Calculations on CuPt2W (No. 123) (under biaxial strain of +1.5% in the (100) plane) with EAM (force field) yield a strain energy of 5.962 meV atom⁻¹ and an average of the two in-plane principal stresses (tension taken as positive) of 4.265 GPa. With DFT-LDA, we obtain for Sr2Si3Al (P-6m2) a mean atomic volume of 22.5 Å^3/atom. With r2SCAN meta-GGA, we obtain for Ga2In2As3Sb (No. 160) a mean atomic volume of 27.2 Å^3/atom. Calculations on GaSr3O (No. 221) with MACE-MPA-0 (machine-learned potential) yield a bulk modulus B0 of 37 GPa. Calculations on ordered Si0.1Ge0.9 (No. 119) (-0.8% [110] uniaxial strain) with DFT (PBEsol) yield a lowest ω_opt(Γ) (< 0 if imaginary) of 60.92 cm-1. Calculations on TlCs4I4Cl (No. 79) with DFT (PBEsol) yield a calculated Eg of 3.71 eV. With SevenNet-0 (machine-learned potential), we obtain for SrGeF6 (Fm-3m) (remark: without LO-TO splitting) a highest Γ-point phonon frequency of 623 cm-1. Calculations on Sb4Se4I3Cl (Cm) with MACE-MPA-0+D3(BJ) (machine-learned potential) yield a bulk modulus B0 of 18 GPa. Calculations on WMoPt2 (Pmmm) (on the lattice of WMoRh2) with DFT (PBEsol) yield a bulk resistivity at room temperature of 26.7 μΩ-cm. Calculations on BiSI (C2/m) with HSE06+D3(BJ) yield a calculated lowest direct bandgap of 2.162 eV. In the lab, BiSI (Pnma) shows a smallest direct gap of 1.63 eV (room-temperature photoluminescence peak). With r2SCAN meta-GGA, we obtain for CdCa4Ba (No. 123) an enthalpy of formation of -0.10 eV/atom. Calculations on BeCd4Te5 (No. 160) (+1% [0001] uniaxial strain) with DFT (PBEsol) (remark: doubtful) yield a direction-averaged optical dielectric constant of 8.686 and an orientationally averaged refractive index in the long-wavelength limit of 2.947. With SevenNet-l3i5 (machine-learned potential), we obtain for Ir2Mn (No. 65) (under uniaxial strain of +3.6% in the [010] direction, other dimensions fixed) a strain energy of 21.03 meV atom⁻¹ and a σ (uniaxial, tension positive) of 13.03 GPa. Calculations on CN (No. 58) (under biaxial strain of -1.5% in the (010) plane) with PET-OMat-S (machine-learned potential) yield a mean atomic volume of 6.1 Å^3/atom. With SevenNet-l3i5+D3(BJ) (machine-learned potential), we obtain for Cd2YAsO6 (No. 146) (remark: without LO-TO splitting) a highest Γ-point phonon frequency of 689 cm-1. With r2SCAN meta-GGA, we obtain for In2AgLiS4 (No. 82) a D_calc of 4.134 g/cm^3, a mean nearest-neighbour distance of 2.470 angstrom, an a of 5.807 angstrom, a cell parameter along the c axis of 11.26 angstrom and a mean In-site bond distance (CN = 4) of 2.477 angstrom.